compound  symmetry  case  method  remark  result  measured
PtSn3S8  R-3m, No. 166  -  PET-MAD-S 1.6 (machine-learned potential)  -  formation energy per atom -0.51 eV/atom  -
Sc2InAlN4  C2/m, No. 12  -  PET-MAD-S 1.6 (machine-learned potential)  -  lowest zone-center optical phonon frequency (negative if imaginary) 167.9 cm⁻¹  -
Nb2Co  I4/mcm  -  SevenNet-0 (machine-learned potential)  -  V/N 15.7 Å3/atom  -
Hf2Sn2PtS10  P-3m1, No. 164  -  DD-r²SCANH  -  computed bandgap 1.75 eV  -
FeNi2Te4  C2/m, No. 12  +2% (001) biaxial strain  CHGNet 0.3.0 (machine-learned potential)  -  E_strain 3.328 meV/atom; ⟨σ∥⟩ (tension positive) 1.230 GPa  -
RbNaMgO2  C2/c  -  r²SCAN  without LO-TO splitting  highest Γ-point phonon frequency 572 cm⁻¹  -
Ba2MgCl6  P-62m, No. 189  -  HSE06  -  computed bandgap 4.84 eV  -
VMo  Pm-3m, No. 221  -  HSE06  -  N(E) within ~0.4 eV of EF 0.677 states/eV per atom  -
RuPtAl2  Pmmm, No. 47  -  r²SCAN  -  formation energy per atom -0.98 eV/atom  -
L12 NiPt3  Pm-3m  -  r²SCAN  doubtful  D_calc 18.70 g/cc  -
Zr6WPt  I4/mmm, No. 139  at a pressure of 3 GPa  r²SCAN  -  N(E) within ~0.2 eV of EF 0.991 states/eV per atom  -
Cu3AsSe4  P-43m, No. 215  -  PBEsol  -  lowest zone-center optical phonon frequency (negative if imaginary) 60.99 cm⁻¹  -
Sr2CaS3  P-3m1, No. 164  -  OFR2  -  V/N 25.3 Å3/atom  -
Ta3NbPt  Cm  -  LDA  doubtful: it includes the strain energy of another functional's geometry  formation energy per atom -0.26 eV/atom  -
Sc6O  P-31m, No. 162  at a pressure of 2 GPa  PBEsol  -  N(E) within ~0.2 eV of EF 1.440 states/eV per atom  -
K2NiF4-type rubidium tetrafluorozincate  I4/mmm, No. 139  -  WC  without LO-TO splitting  highest Γ-point phonon frequency 367 cm⁻¹  -
InGaPSb  R3m, No. 160  -  WC  -  V/N 27.5 Å3/atom  -
In5AlAs2Sb4  P3m1  +2% biaxial strain in the (0001) plane  r²SCAN  -  cell parameter a 4.575 Å; c 21.76 Å; D_calc 5.213 g/cc; average nearest-neighbor distance 2.725 Å; smallest first-neighbour distance of aluminum 2.451 Å; first-shell Al bond distance (max.) 2.710 Å  -
ReO3-type tungsten trioxide  -  +2.4% (111) biaxial strain  SevenNet-l3i5 (machine-learned potential)  -  E_strain 13.27 meV/atom; ⟨σ∥⟩ (tension positive) 6.124 GPa  -
half-Heusler TaPtGa  -  -  LDA  doubtful  directionally averaged hole effective mass (harmonic mean) 0.239 m_0  -
Pd5AuCu2  I4/mmm, No. 139  -  EAM (force field)  -  V/N 14.4 Å3/atom  -
Fe2Ga2S5  P-3m1, No. 164  under uniaxial strain of +2.4% in the [11-20] direction  r²SCAN  not the ground state; doubtful: the run may have ended in a false, metastable or unconverged electronic or spin state  N(E) within ~0.2 eV of EF 0.566 states/eV per atom; spin polarization near the Fermi level -99.76 %  -
ordered Cd0.2Zn0.8Se  R3m, No. 160  -0.75% (0001) biaxial strain  revM11  doubtful: the k-mesh, or the interpolation on it, may be too coarse  computed direct band gap 7.645 eV  Cd0.2Zn0.8Se (alloy, zincblende, F-43m): band gap = 2.37 eV (film, 300 K, spectroscopic ellipsometry)
Sn5CdS6  C2/m, No. 12  -  PET-OMAD-S (machine-learned potential)  -  incompressibility 59 GPa  -